First-principles data

Formula  Space group  System  Method  Result  experimental value
Mg2CdHgTe4  I-4  (001) plane strained biaxially by +1.5%  PBEsol  computed smallest direct gap 1.007 eV  -
ZnAl2O4 spinel  Fd-3m  +3.6% biaxial strain in the (111) plane, other dimensions held  GW (G₀W₀@r2SCAN)  computed smallest direct gap 5.965 eV  -
Ni2In-type CaH2  P6_3/mmc  input structure: Cmcm, No. 63  r2SCAN+D3(BJ)  computed smallest direct gap 2.796 eV  -
BaSrInSbO6  F-43m  in the unit cell of BaSrNiSbO6  HSE06  computed smallest direct gap 4.344 eV  -
ZrPt4S7Se3  P3m1  -  HSE06  computed smallest direct gap 1.220 eV  -
C2H6ISb  Pbca  -  HSE06+D3  computed smallest direct gap 3.448 eV  -
GaAl3B2N6  P3m1  -  HSE06@PBE  computed smallest direct gap 5.010 eV  -
MoTe2  P-6m2  -  optB88-vdW  computed smallest direct gap 1.009 eV  MoTe2 (P63/mmc): smallest direct gap = 1.06 eV (spectroscopic ellipsometry)
La4PdO7  C2/m  -  HSE06  computed smallest direct gap 2.614 eV  -
monoclinic Ga2Se3  -  +0.5% uniaxial deformation along [010]  TASK  computed smallest direct gap 2.373 eV  unstrained Ga2Se3 (β, Cc): band gap = 1.98 eV (300 K, electrical)
Ge5S2Se8  C2/m  on the lattice of Sn5S2Se8  HSE06  computed smallest direct gap 0.726 eV  -
ZrTeSe4  C2/m  -  HSE06+D3  computed smallest direct gap 1.044 eV; hole mass (harmonic mean over directions) 0.214 m_e  -